Q: What does PBEsol give for tetragonal TaTiC$_2$ (P4/mmm, no. 123) (pressure: 10 GPa)?
A: The change in volume is -3.006 %.

Task: estimate the PW91 result for tetragonal Sr$_2$AlNbO$_6$ (strontium aluminum niobate) (P4/mmm, no. 123) (-2% biaxial strain parallel to (100)) (remark: doubtful).
Answer: hole mass (harmonic mean over directions) 1.241 m_e

Q: What does MACE-MPA-0 (machine-learned potential) give for tetragonal Ni (nickel) (I4/mmm, no. 139)?
A: The volume is 11 Å³ per atom.
Experimentally, Ni (Fm-3m) has a volume of 10.94 Å³/atom (293 K, diffraction).

Q: What does PBE give for W6FeNi (Pm-3)?
A: The energy of formation is 0.1 eV per atom.

Q: What does PBEsol give for rhombohedral ScGa$_2$AlO$_6$ (R3, no. 146) (-0.75% biaxial strain parallel to (0001))?
A: The lowest optical phonon at the zone centre (negative if imaginary) is 174.2 cm⁻¹, the mean electronic relative permittivity is 4.214, the long-wavelength refractive index (mean over directions) is 2.053 and the birefringence (extraordinary less ordinary index) is -0.049.

Task: estimate the revPBE result for MgZn3O4 (Pmm2) (+1.5% biaxial strain in the (001) plane).
Answer: mean electron mass 0.22 electron masses

Q: What does PBE give for trigonal Cu$_2$InScO$_4$ (P$\bar{3}$m1, no. 164) (+1.5% biaxial strain parallel to (11$\bar{2}$0))?
A: The volume is 14 Å³ per atom.

Task: estimate the r2SCAN+rVV10 result for antiperovskite Ca3PbO (Pm-3m) (+1% uniaxial strain along [110]).
Answer: energy relative to the unstrained cell 0.904 meV/atom and uniaxial stress, positive in tension 1.164 GPa

Task: estimate the PBEsol result for SrSn2As2 (R-3m) (+0.8% biaxial strain in the (0001) plane).
Answer: lowest optical phonon at the zone centre (negative if imaginary) 64.11 cm⁻¹

Task: estimate the PBE result for GeSiN2O (Cm) (-0.8% biaxial strain in the (100) plane).
Answer: volume 13 Å³ per atom

Q: What does r2SCAN+D4 give for hexagonal Al$_2$TeSe (P$\bar{6}$m2, no. 187) (shear strain of +3% between the [11$\bar{2}$0] and [0001] directions) (remark: doubtful)?
A: The mean electron mass is 0.48 electron masses.

Q: What does PBE give for ZrSnS4 (P-4m2) (on the lattice of ZrSnSe4) (remark: doubtful)?
A: The density of states within about 0.2 eV of the Fermi level is 0.168 states/eV per atom.

Q: What does r2SCAN+D3(BJ)-ATM+SOC give for hexagonal ReSTe (P6$_3$mc, no. 186)?
A: The volume is 21 Å³ per atom.
In experiments on ReSTe (F-43m), the volume is 21.11 Å³/atom (296 K, diffraction).

Task: estimate the SCAN result for chalcopyrite magnesium silicon diphosphide.
Answer: hole mass (harmonic mean over directions) 0.367 m_e

Q: What does PBEsol give for hexagonal YGa$_3$ (P6$_3$/mmc, no. 194) (remark: doubtful)?
A: The mean distance to the nearest neighbour is 2.817 Å.

Q: What does PBEsol give for orthorhombic VTa$_2$NbO$_8$ (Cmmm, no. 65)?
A: The lattice constant a is 6.732 Å, the lattice constant b is 6.800 Å, the lattice constant c is 5.955 Å, the density is 7.721 g/cm³, the mean distance to the nearest neighbour is 2.006 Å and the shortest distance from Ta to its first shell of neighbours is 1.998 Å.